Computed values

Formula & Symmetry & System & Theory & Remark & Result & experiment \\
\hline
SrAg2As2 & P4/nmm & - & WC & - & density of states N(E) averaged over approximately E$_F$ ± 0.2 eV 0.303 states/eV per atom & - \\
CuZnTi$_2$O$_6$ & R3 & - & MACE-MPA-0 (machine-learned potential) & - & elastic stiffness constant C$_{11}$ 232.8 GPa; elastic stiffness constant C$_{12}$ 197.1 GPa; elastic stiffness constant C$_{13}$ 113.9 GPa; elastic stiffness constant C$_{33}$ 231.3 GPa; elastic stiffness constant C$_{44}$ 24.32 GPa & - \\
rock-salt strontium telluride & Fm-3m & -1.2% biaxial strain in the (111) plane & GW (G0W0 from PBE) & - & calculated E$_{gap}$ 2.65 eV & unstrained SrTe (Fm-3m): smallest direct gap 3.6 eV (optical spectroscopy) \\
S$_3$O$_4$ & Pmmm & - & SevenNet-l3i5 (machine-learned potential) & doubtful: it includes the strain energy of another functional's geometry & ΔH$_f$ 0.18 eV/atom & - \\
SnHgSeTe & R3m & - & PET-OMAD-S (machine-learned potential) & doubtful: it includes the strain energy of another functional's geometry & ΔH$_f$ -0.20 eV/atom & - \\
ZrSSe & P3m1 & - & PBE+D3(BJ) & doubtful & low-frequency dielectric constant 45.0 & - \\
NbVN$_2$ & Pmm2 & -1% uniaxial strain along [100] & GGA-PBEsol & - & density of states N(E) averaged over approximately E$_F$ ± 0.4 eV 0.186 states/eV per atom; ΔE vs. the undeformed cell 1.611 meV/atom; stress along the uniaxial loading direction (positive for tension) -5.362 GPa & - \\
In$_3$P$_2$As & Cc & - & GGA-PBE & doubtful: it includes the strain energy of another functional's geometry & ΔH$_f$ -0.23 eV/atom & - \\
W$_2$MoN$_3$ & R32 & R32 order with 58% unlike pairs & MACE-MPA-0 (machine-learned potential) & - & ΔH$_f$ -0.31 eV/atom & - \\
wurtzite GaAs & P63mc & - & HSE & - & calculated lowest direct bandgap 1.376 eV & GaAs (zincblende, F-43m): band gap 1.41 eV (300 K, variable-angle spectroscopic ellipsometry) \\
ordered Hf$_{0.25}$Zr$_{0.75}$O$_2$ & Pmm2 & +3% biaxial strain in the (001) plane & vdW-DF-cx & doubtful & directional harmonic mean hole mass ⟨1/m$_h$*⟩⁻¹ 1.361 mₑ & - \\
Mn$_6$FeNi$_7$ & P4/mmm & -4.5% biaxial strain in the (001) plane, other dimensions held & GGA-PBE & - & total magnetic moment per atom 2.07 μB per atom & - \\
GePbCSn & P3m1 & - & rev-vdW-DF2 & - & atomic volume 24.0 Å^3/atom & - \\
Pd$_7$Ga$_3$ & C2/m & -1% biaxial strain in the (001) plane & r²SCAN & - & density of states N(E) averaged over approximately E$_F$ ± 0.2 eV 0.269 states/eV per atom; ΔE vs. the undeformed cell 2.158 meV/atom; average in-plane stress (tensile positive) -2.428 GPa & - \\
ordered Hf$_{0.5}$Ti$_{0.5}$SeTe & - & 2D form & GGA-PBE & - & unit cell dimension a 3.731 Å; lattice parameter b 6.514 Å; average nearest-neighbor distance 2.680 Å; thickness d from the bottommost to the topmost atom 3.719 Å & - \\
ordered Ge$_{0.8}$Sn$_{0.2}$ & I-4m2 & - & PET-OMat-S (machine-learned potential) & without LO-TO splitting & highest Γ-point phonon frequency 262 1/cm & - \\
ordered Sn$_{0.25}$Si$_{0.25}$Ge$_{0.5}$ & Pm & +4.5% shear strain between [001] and [010] & GGA-PBE & - & ΔE vs. the undeformed cell 5.763 meV/atom; shearing stress (τ) 1.611 GPa & - \\
indium monosulfide & P6$_3$/mmc & - & GGA-PBEsol & doubtful & Fermi-surface average of v$_F$ 7.425 10⁵ m/s & - \\
AuSn8Sb & C222 & at 8 GPa & r²SCAN & - & unit cell dimension a 6.257 Å; lattice parameter b 11.94 Å; unit-cell edge length c 6.568 Å; mass density 8.586 g/cc; average nearest-neighbor distance 2.853 Å; minimum first-shell distance around Sb 3.011 Å & - \\
In3La & Pm-3m & - & GGA-PBE & - & Debye temperature Θ$_D$ from the average sound velocity 216.7 K & Debye temperature 168.5 K (calorimetric, from lattice specific heat above 20 K) \\
Re$_3$MoO$_{12}$ & P4mm & on the lattice of W3MoO12 & GGA-PBE & - & density of states N(E) averaged over approximately E$_F$ ± 0.4 eV 0.249 states/eV per atom & - \\
vanadium disulfide & P-3m1 & +3.6% biaxial strain in the (0001) plane, other dimensions held & LDA & - & lowest q = 0 optical phonon frequency ν$_{opt}$ (minus sign if imaginary) 221.0 1/cm & - \\
natisite-type Li$_2$TiGeO$_5$ & - & - & PET-OMat-S (machine-learned potential) & - & atomic volume 11.2 Å^3/atom & - \\
Co$_3$NiSi$_8$ & Cmmm & +1% biaxial strain in the (001) plane & LDA & - & density of states N(E) averaged over approximately E$_F$ ± 0.4 eV 0.267 states/eV per atom; ΔE vs. the undeformed cell 2.418 meV/atom; average in-plane stress (tensile positive) 3.281 GPa & - \\
ScGe$_2$SbTe$_5$ & P3m1 & +3% shear strain between [1-100] and [0001] & rVV10 & - & average nearest-neighbor distance 2.942 Å; minimum first-shell distance around Sb 2.991 Å; distance from Sb to its farthest first-shell neighbor 3.377 Å & - \\
wurtzite Si$_{0.5}$Ge$_{0.5}$ & P6$_3$mc & -2.25% uniaxial strain along [1-100], other dimensions held & Tersoff (force field) & - & lowest q = 0 optical phonon frequency ν$_{opt}$ (minus sign if imaginary) 127.0 1/cm & - \\
Ba$_2$SrTi$_3$O$_9$ & Cmmm & -1.2% uniaxial strain along [010] & GGA-PBE & - & atomic volume 12.6 Å^3/atom & - \\
ordered Hf$_{0.25}$Ti$_{0.75}$Si & Pmmm & +1.5% biaxial strain in the (010) plane & GGA-PBEsol & doubtful: the k-mesh, or the interpolation on it, may be too coarse & density of states N(E) averaged over approximately E$_F$ ± 0.2 eV 0.558 states/eV per atom & - \\
ordered Sc$_{0.375}$Al$_{0.625}$N & Pm & - & r²SCAN & without LO-TO splitting & highest Γ-point phonon frequency 783 1/cm & - \\
CrFeCo$_2$N$_4$ & Cm & -1% biaxial strain in the (001) plane & r²SCAN & - & unit cell dimension a 9.827 Å; lattice parameter b 2.972 Å; unit-cell edge length c 5.266 Å; mass density 6.166 g/cc; average nearest-neighbor distance 1.797 Å; minimum first-shell distance around N 1.755 Å & - \\
fluorite-type lutetium dihydride & Fm-3m & - & MACE-MPA-0 (machine-learned potential) & - & ΔH$_f$ -0.76 eV/atom & formation enthalpy -208 kJ/mol \\
ordered Hg$_{0.5}$Cd$_{0.5}$Cl$_2$ & - & 2D form & r²SCAN & - & ionization potential (IP) 8.00 eV & - \\